Calculated properties

Task: estimate the PBE result for InGaO3 (space group R3c).
Answer: cell volume per atom 11.6 Å3/atom
Experiment gives InGaO3 (P63/mmc) a volume of 11.42 Å³/atom (diffraction).

Q: What does PBE give for LuNi2B2C (space group I4/mmm)?
A: The cell volume per atom is 10.6 Å3/atom.